Computed values

We ran r2SCAN meta-GGA on rhombohedral CuScO₂ and found that its bulk modulus is 150 GPa.
We ran r2SCAN meta-GGA on Ta₅VC₆ in C2/m and found that its bulk modulus is 315 GPa.
When Ru3Rh4 in I4/mmm is calculated with r2SCAN meta-GGA, the bulk modulus is 304 GPa.
When Zr₄SiN₂ in Cmcm is calculated with DFT (PBEsol), the bulk modulus is 189 GPa.
When HfMoMn in Imma is calculated with r2SCAN meta-GGA, the bulk modulus is 164 GPa.
When Zr₂Fe₃Si in P6₃/mmc is calculated with r2SCAN meta-GGA, the bulk modulus is 146 GPa.
We ran r2SCAN meta-GGA on Cu₇Ge in Pmmn and found that its bulk modulus is 153 GPa.
When CaO is calculated with r2SCAN meta-GGA, the bulk modulus is 117 GPa. Measurements on it find a bulk modulus of 111 GPa (halite, static compression).
When Ru₃Ir₅ in I4̄m2 is calculated with r2SCAN meta-GGA, the bulk modulus is 364 GPa.
When K₂BeGeTe₄ in I4̄2m is calculated with r2SCAN+rVV10, the bulk modulus is 24 GPa.
We ran r2SCAN meta-GGA on ZnAl2Se4 in I-4 and found that its bulk modulus is 45 GPa. In the lab, it shows a bulk modulus of 43.7 GPa (defect chalcopyrite, second-order Birch-Murnaghan fit, high-pressure X-ray diffraction).
We ran r2SCAN meta-GGA on pyrochlore Tb₂Ti₂O₇ and found that its bulk modulus is 208 GPa. In experiments on it, the bulk modulus is 199 GPa (high-pressure X-ray diffraction).
We ran r2SCAN meta-GGA on K₃SnSe₃ in P2₁/c and found that its bulk modulus is 18 GPa.
When Ag₈In₇RhTe₈Se₈ in C2 is calculated with r2SCAN+rVV10, the bulk modulus is 40 GPa.
We ran r2SCAN meta-GGA on Pt₂Ge in I4/mmm and found that its bulk modulus is 198 GPa.
When Ba₂ZrSe₂S₂ in I4/mmm is calculated with r2SCAN+rVV10, the bulk modulus is 59 GPa.
We ran r2SCAN meta-GGA on V₆AlSn in Pm3̄ and found that its bulk modulus is 121 GPa.
When ScZr₃N₄ in Cmmm is calculated with r2SCAN meta-GGA, the bulk modulus is 251 GPa.
When La₂RhAl₄Si₂ in I4/mmm is calculated with r2SCAN meta-GGA, the bulk modulus is 86 GPa.
When La₃CuSn₂ in Pnma is calculated with r2SCAN+rVV10, the bulk modulus is 57 GPa.
We ran r2SCAN+rVV10 on Ba₃Y₄O₉ in R32 and found that its bulk modulus is 113 GPa.
When Ti₆Ni₁₆Si₇ G-phase is calculated with DFT (PBEsol), the bulk modulus is 215 GPa.
We ran r2SCAN+rVV10 on In2AsSe in P4/mmm and found that its bulk modulus is 71 GPa.
We ran r2SCAN meta-GGA on Ca₂CoRu₃B₄ in C2 and found that its bulk modulus is 158 GPa.
When Hf4AlC3 in P63/mmc is calculated with r2SCAN meta-GGA, the bulk modulus is 178 GPa.
We ran r2SCAN+rVV10 on Cs₂Te in Fm3̄m and found that its bulk modulus is 12 GPa.
We ran r2SCAN meta-GGA on AgMg₈Al₁₅O₃₂ in R3̄m and found that its bulk modulus is 195 GPa.
When AgZnInTe₃ in C222₁ is calculated with r2SCAN+rVV10, the bulk modulus is 47 GPa.
We ran r2SCAN meta-GGA on SrSn₂O₃ in Pnma and found that its bulk modulus is 45 GPa.
We ran r2SCAN meta-GGA on 9R perovskite BaSiO₃ and found that its bulk modulus is 149 GPa.
We ran r2SCAN meta-GGA on Sc₅Te₆ in C2/m and found that its bulk modulus is 54 GPa.
When InSn₄Bi in C2/m is calculated with r2SCAN+rVV10, the bulk modulus is 38 GPa.